Computed values

Fe2SrNAs in #63
functional: PET-OMat-S (machine-learned potential)
energy of formation: -0.52 eV per atom

V-Pd-Au compound VPdAu in #107, (1 1 0) slab, 13.6 Å thick film
functional: r2SCAN
work function: 4.37 eV

rubidium thallium oxide (RbTlO) in #12
functional: r2SCAN
lattice constant a: 13.60 Å
lattice constant b: 3.686 Å
lattice constant c: 6.427 Å
lab value: a = 13.42, b = 3.676, c = 6.366 Å (on the paper's own axes)

Mo-Al compound MoAl5 in #15
functional: PBEsol+DMFT
largest lasting moment of a d shell in the paramagnet: 0.074 μB
largest instantaneous moment of a d shell: 1.726 μB

strontium tantalum oxide (Sr3Ta2O8) in #166, neutral V_{Sr} center (4-fold site), supercell size: 52 atoms
functional: AM05
remark: doubtful: the cell's symmetry or starting geometry may have kept it from a lower structure
largest spin moment on one atom: 0.344 μB

Sr-Ca-Mg compound Sr2CaMg3, slab cut parallel to the (110) plane, ~9 Å thick, indexed on the ordered crystal's axes, outermost Ca replaced by Na
functional: PBEsol
work function: 2.88 eV

BeGeSb2(1 1 0) slab in #122, 10.3 Å thick film
functional: PBEsol
work function: 4.67 eV

pilsenite (Bi4Te3), (11-20) slab, 9.0 Å thick film
functional: r2SCAN
remark: doubtful: it includes the strain energy of another functional's geometry
surface energy: 0.42 J/m²

MnFeS2 in P-4m2, sheet, 1 layer
functional: rVV10
remark: doubtful
mean distance to the nearest neighbour: 2.279 Å
height between the outermost atoms: 2.608 Å
lattice constant a: 3.739 Å

zirconium tungsten vanadium carbide (Zr2WVC4) in #160, (11-20) slab, 4.7 Å thick film
functional: r2SCAN
work function: 3.79 eV

BaSe2S(1 0 0) slab in #113, 10.6 Å thick film
functional: r2SCAN
surface energy: 0.39 J/m²

Al5NAs4 in Cm, neutral Al vacancy (site 1 of 5), 30-atom cell, from the pure elements
functional: SevenNet-l3i5 (machine-learned potential)
defect formation energy: 2.29 eV

Ca-Pt-Al compound CaPt4Al6 in #187, neutral Al_{Ca} center, 66-atom simulation cell, with respect to the elemental phases
functional: r2SCAN+SOC
remark: doubtful: it includes the strain energy of another functional's geometry
defect formation energy: 3.05 eV

AlGa5P5As in #156, N_{P} center (site 1 of 5), 1 in every 15 substituted
functional: HSE06
remark: doubtful: it includes the strain energy of another functional's geometry
substitution energy: 1.15 eV

calcium lead telluride (Ca4PbTe5) in #139, (1 1 0) slab, 9.5 Å thick film
functional: LDA
ionization potential: 4.91 eV

hafnium indium antimonide (Hf6InSb) in #200, Pb_{Sb} center, 1 in every 4 substituted
functional: PET-OMat-S (machine-learned potential)
substitution energy: 0.94 eV